First-principles data

According to PET-OMAD-S (machine-learned potential), B4N3As [Pmm2] has a volume of 7.5 Å³ per atom.
According to GFN1-xTB (tight binding), AlB3N2P2 [P3m1] (+2.4% biaxial strain in the (0001) plane) has a volume of 11.2 Å³ per atom.
At the DFT (PBEsol) level, FeCo2 [P-6m2] ((0001) in-plane biaxial strain of -2.4%) (remark: doubtful) shows a volume of 9.7 Å³ per atom.
According to SCAN, ordered Ge0.25Si0.75O2 [C2] ((001) in-plane biaxial strain of +2.4%) has a volume of 14.8 Å³ per atom.
At the DFT (PBE) level, technetium mononitride [Fm-3m] shows a volume of 9.9 Å³ per atom.
At the r2SCAN+rVV10 level, CdAg [Pm-3m] shows a volume of 18.3 Å³ per atom. In experiments on it, the volume is 18.46 Å³/atom (diffraction).
At the DFT (PBEsol) level, Si2As2O [Cmc2_1] ((100) in-plane biaxial strain of -0.75%) shows a volume of 19.5 Å³ per atom.
According to DFT (PBEsol), MnFePd3Ni3 [P-4m2] ((100) in-plane biaxial strain of -1.6%) has a volume of 12.4 Å³ per atom.
At the PBE+D3 level, NaAs [P4/mmm] shows a volume of 19.5 Å³ per atom.
At the DFT-LDA level, TiWSi4 [F222] shows a volume of 13.4 Å³ per atom.
At the PBE+D3(BJ) level, AlB7P8 [Imm2] shows a volume of 16.1 Å³ per atom.
At the SevenNet-l3i5 (machine-learned potential) level, Hf3GeO8 [P-43m] ((111) in-plane biaxial strain of -1%) shows a volume of 10.8 Å³ per atom.
At the MACE-MPA-0+D3(BJ) (machine-learned potential) level, cadmium chloride [R-3m] shows a volume of 24.7 Å³ per atom. In the lab, it shows a volume of 24.94 Å³/atom (diffraction).
At the DFT (PBEsol) level, ordered BaZr0.5Ti0.5O3 [P4/mmm] shows a volume of 13.7 Å³ per atom.
At the DFT (PBEsol) level, Pb2NiN2 [I4/mmm] shows a volume of 16.7 Å³ per atom.
According to MACE-MPA-0 (machine-learned potential), ScCu2InO4 [C2/m] ((010) in-plane biaxial strain of +1%) has a volume of 13.9 Å³ per atom.